compound	space group	system	observed	method	remark	result
calcium zinc oxide CaZnO2	No. 152	-	-	PBEsol+D3(BJ)	-	hole effective mass (harmonic mean over directions) 3.029 m₀
titanium tantalum antimonide TiTaSb	No. 139	(100) surface, t_film = 4.0 Å	-	HSE06	-	N(E) within ~0.2 eV of EF 0.893 states/eV per atom
yttrium tantalum oxide YTaO4	No. 109	(110) surface, t_film = 7.3 Å	bulk YTaO4 (phase not stated): optical gap 5.1 eV (absorbance spectrum)	HSE06	-	calculated VBM–CBM gap 5.24 eV
Mg2GeO4	P-3m1	-	Mg2GeO4 (Pnma): bulk modulus 124.6 GPa (powder, synchrotron XRD in a diamond-anvil cell)	SevenNet-0+D3(BJ) (machine-learned potential)	-	bulk modulus 115 GPa
francium nickel telluride Fr2Ni3Te4	No. 69	(110) surface, t_film = 5.7 Å	-	HISS	-	IP 3.32 eV
Pt3Au2Cu4 intermetallic	No. 12	Cu_Pt⁰ (next to 3 Au, 6 Cu and 3 Pt), relative to the pure elements, supercell of 36 atoms	-	HSE06	doubtful: it includes the strain energy of another functional's geometry	formation energy -0.16 eV
TiNb3Al12 intermetallic	No. 229	-	-	PBEsol	-	calculated VBM–CBM gap 0.00 eV
Mg4Pd2Sn5 intermetallic	No. 10	Ga_Sn (site 2 of 3), substituted fraction x = 1/15	-	SCAN+rVV10	-	N(E) within ~0.4 eV of EF 0.354 states/eV per atom
barium palladium germanide BaPdGe	No. 198	(001) surface, t_film = 13.5 Å	-	r2SCAN	-	E_vac − EF 2.98 eV
tungsten tin sulfide WSnS4	No. 59	freestanding sheet, number of layers: 4	-	rVV10	-	calculated VBM–CBM gap 0.00 eV
YPd2Au8	C2/m	-	-	PBEsol	without LO-TO splitting	highest optical phonon frequency at Γ 190 cm^-1
ordered FeGa0.2Al0.8	No. 123	-	-	PBEsol	-	lattice parameter a 2.849 Å; c-axis length 14.21 Å; D_calc 6.573 g/cm³; nearest-neighbor distance averaged over all atoms 2.460 Å; minimum interatomic distance 2.458 Å
Fr2AsCl5	I4mm	Te substituting for Cl (site 2 of 2), 1 in 20	-	N12	-	total magnetic moment per cell 1 μB; highest spin magnetic moment among all atomic sites 0.412 μB
Ru4FeAl3	P4/mmm	Co substituting for Fe, 1 in 4	-	optB88-vdW	-	N(E) within ~0.4 eV of EF 0.714 states/eV per atom; spin polarisation in the vicinity of the Fermi level 6.81 %; total magnetic moment per cell 1.952 μB; highest spin magnetic moment among all atomic sites 2.284 μB
Sc2Zn2Sn	-	(100) film, about 10 Å thick (on the ordered crystal's own axes), with Hf for the outermost Sc	-	PBEsol	-	N(E) within ~0.2 eV of EF 0.787 states/eV per atom
CdZn3Te4	R3m	(11-20) surface, 8.7 Å film	-	HSE06	-	IP 5.77 eV